niobium molybdenum sulfide NbMoS3 [#11] by DFT-PBE => E_form -0.94 eV/atom
In2PAs [P3m1], P3m1 order with 17% unlike pairs by DFT-PBE (remark: doubtful: it includes the strain energy of another functional's geometry) => E_form -0.21 eV/atom
cubic Na3SbSe4 by DFT-r2SCAN => E_form -0.89 eV/atom
SnGeSiN4 [#6] by DFT-PBE (remark: doubtful: it includes the strain energy of another functional's geometry) => E_form -0.14 eV/atom
intermetallic RbAg4In6 [#187] by DFT-r2SCAN => E_form -0.11 eV/atom
intermetallic KLaBi [#139] by MACE-MPA-0 (machine-learned potential) => E_form -0.58 eV/atom
SnGeSe2 [P4mm] by DFT-PBE (remark: doubtful: it includes the strain energy of another functional's geometry) => E_form -0.14 eV/atom
B2 TiCu [Pm-3m] by PET-OMat-S (machine-learned potential) => E_form -0.05 eV/atom [experimental value: TiCu (P4/nmm): formation enthalpy = -19.2 kJ/mol (powder, high-temperature calorimetry)]
InGa3Se3S [P3m1] by PBE+D3 (remark: doubtful: it includes the strain energy of another functional's geometry) => E_form -0.59 eV/atom
Ge4Si3C3 [#160] by DFT-r2SCAN (remark: doubtful: it includes the strain energy of another functional's geometry) => E_form 0.92 eV/atom
magnesium cadmium oxide MgCd5O6 [#157] by MACE-MPA-0 (machine-learned potential) => E_form -1.41 eV/atom
ScMn6Ge6 [P6/mmm] by MACE-MPA-0 (machine-learned potential) => E_form -0.36 eV/atom
Nb2Se3Te [#164], ordered P-3m1 structure with 20% unlike-atom pairs by DFT-PBE (remark: doubtful: it includes the strain energy of another functional's geometry) => E_form -0.70 eV/atom
Be2Zn3SeTe4 [#44] by DFT (LDA) => E_form -0.41 eV/atom
CSiO4 [#166] by MACE-MPA-0 (machine-learned potential) => E_form -1.79 eV/atom
intermetallic CoCuAl4 [#97] by MACE-MPA-0 (machine-learned potential) => E_form -0.32 eV/atom